First-principles data

Crystal; Space group; System; Functional; Remark; Result; lab value
tetragonal FeNiPt; I4mm; biaxially strained by +2.4% in the (110) plane; PBEsol+DMFT; -; calculated electronic band gap 0.00 eV; -
trigonal FRuSe; P3m1; -; HSE06; doubtful; calculated electronic band gap 0.91 eV; -
HfZrO; P3m1; -; r2SCAN+rVV10; -; mean atomic volume 15.5 Å^3/atom; -
Bi4O4TeS; Cmmm; -; LAK; -; me* 0.19 m₀; -
tetragonal AsCuGaZn4; P4/mmm; -; PBEsol; without LO-TO splitting; highest Γ-point phonon frequency 182 1/cm; -
hexagonal ordered Ba0.5Sr0.5; P-6m2; -; GAM; -; "mean density of states in a window of roughly ±0.2 eV centred on EF 1.567 states/eV per atom; Fermi velocity averaged over the Fermi surface 2.247 10⁵ m/s; Drude plasma energy ħω_p averaged over directions 1.836 eV; in-plane Drude plasma frequency 1.706 eV; c-axis unscreened plasma energy 2.073 eV; ρ × λ (directional average) 36.10 10⁻¹⁶ Ω m²"; -
hexagonal S2Se2TiW; P-6m2; fixed WNbS2Se2 cell; BEEF-vdW; without LO-TO splitting; highest Γ-point phonon frequency 399 1/cm; -
tetragonal GaZr5; P4/mmm; -; PBEsol; -; calculated electronic band gap 0.00 eV; -
rhombohedral Cu2PdSr; R-3m; -; MACE-MPA-0 (machine-learned potential); -; K0 55 GPa; -
rhombohedral S2Ta; R-3m; +4.5% shear, axes [11-20] and [1-100]; r2SCAN+D3(BJ); -; "mean density of states in a window of roughly ±0.2 eV centred on EF 0.493 states/eV per atom; Fermi velocity averaged over the Fermi surface 5.491 10⁵ m/s; strain energy 7.777 meV atom⁻¹; tangential stress 2.887 GPa"; -
cubic AuBa3Ca; Pm-3m; -; vdW-DF-cx; -; mean atomic volume 48.7 Å^3/atom; -
orthorhombic ordered AlP0.25As0.75; Amm2; -; PET-OMAD-S (machine-learned potential); -; "softest optical mode frequency at q = 0 (negative if unstable) 66.81 1/cm; lattice thermal conductivity at 300 K, averaged over x, y and z 43.06 W/(m·K); average lattice thermal conductivity of the isotopically pure crystal at 300 K 43.06 W/(m·K)"; -
orthorhombic IrLa4Ru; Cmmm; -; LDA; -; mean density of states in a window of roughly ±0.2 eV centred on EF 0.679 states/eV per atom; -
tetragonal Ag3Al4In2Li3Se12; I-4; -; MACE-MPA-0 (machine-learned potential); -; E_form -0.80 eV atom⁻¹; -
cubic Cl6LiRb2Tl; Fm-3m; fixed Cs2LiTlCl6 cell; PBEsol; without LO-TO splitting; highest Γ-point phonon frequency 263 1/cm; -
marcasite-type NiSe2; -; -; r2SCAN+rVV10; -; E_form -0.28 eV atom⁻¹; NiSe2 (Pa-3): formation enthalpy -109 kJ/mol, or -0.376 eV per atom (give or take 0.044, at 298 K)
trigonal Se; P3121; +3.38% shear strain between [0001] and [1-100]; LDA; doubtful: it relaxed to a cell whose proportions differ from the given one's by over 8%; "strain energy 4.175 meV atom⁻¹; tangential stress 1.798 GPa"; -
cubic ordered Sr0.25Ca0.75F2; Pm-3m; -; r²SCAN; -; "lattice thermal conductivity at 300 K, averaged over x, y and z 5.549 W/(m·K); average lattice thermal conductivity of the isotopically pure crystal at 300 K 5.564 W/(m·K)"; -
monoclinic AsCa5P7; Cm; -; evGW0@r2SCAN; -; calculated minimum direct energy gap 2.173 eV; -
hexagonal C3Ca3Se; P-6m2; uniaxial [0001] strain of -1.5%; r²SCAN; -; "strain energy 1.769 meV atom⁻¹; uniaxial normal stress (compression negative) -1.993 GPa"; -
cubic OTe3Zn4; P-43m; biaxially strained by -1.5% in the (001) plane; HSE06; doubtful; calculated minimum direct energy gap 0.543 eV; -
trigonal AuPd; P3m1; -; HSE06; -; mean atomic volume 16.3 Å^3/atom; -
monoclinic TeZr5; C2/m; -; PBEsol; -; "mean density of states in a window of roughly ±0.2 eV centred on EF 1.109 states/eV per atom; modulus of rigidity (Hill average) 24.84 GPa; Hill-averaged Young's modulus 68.95 GPa; Voigt-Reuss-Hill Poisson ratio ν_VRH 0.388; longitudinal acoustic velocity (polycrystalline average) 4.289 km/s; shear sound speed (polycrystalline) 1.837 km/s"; -
Sr2Au; Cmce; -; TPSS; -; mean density of states in a window of roughly ±0.2 eV centred on EF 0.814 states/eV per atom; -